DFT results

ordered W0.5Mo0.5SeS in #187 was studied in r²SCAN+rVV10, where its calculated band gap equals 0.9 eV. Experiment gives W0.5Mo0.5SeS (alloy, P63/mmc) an optical gap of 1.74 eV (nanostructure, UV-Vis absorbance).
Ti4V2O13 in #15 was studied in HSE06 hybrid DFT, where its calculated band gap equals 3.0 eV.
Sr2Y2N3 in R-3m was studied in r2SCAN meta-GGA, where its calculated band gap equals 0.0 eV.
Within PBE0, Sr2TiGeO6 in #225 is found to have a calculated band gap of 5.2 eV.
Within r2SCAN meta-GGA, La2IrSi3 in #191 is found to have a calculated band gap of 0.0 eV.
CaMnSn in #129 was studied in r2SCAN meta-GGA, where its calculated band gap equals 0.3 eV.
Within r2SCAN meta-GGA, Ca2Lu3N4 in C2/m is found to have a calculated band gap of 0.1 eV.
Within DD-r²SCANH with spin-orbit coupling, HgZn2SbI3 in #25 is found to have a calculated band gap of 1.7 eV.
Bi3Ni2MnO3(PO4)3 in #2 was studied in r²SCAN+U, where its calculated band gap equals 3.1 eV.
Within HSE06 hybrid DFT, RaIn4Se7 in Pmn21 is found to have a calculated band gap of 2.0 eV.
Within r²SCAN+U, PbVO3 in #62 is found to have a calculated band gap of 1.6 eV.
Within HSE06 hybrid DFT, GeSe in P213 is found to have a calculated band gap of 1.6 eV. Experimentally, GeSe (Pnma) has a band gap of 1.2 eV (optical).
Within r²SCAN+rVV10, CsLaS2 in R-3m is found to have a calculated band gap of 2.8 eV.
In5As3Se3 in #25 was studied in HSE06 hybrid DFT, where its calculated band gap equals 0.9 eV.
Within HSE06 hybrid DFT, KAg3Sn4Ge3Si3As12 in #146 is found to have a calculated band gap of 0.5 eV.
Within an optimally tuned hybrid with spin-orbit coupling, Ba3TeO6 in #2 is found to have a calculated band gap of 5.9 eV.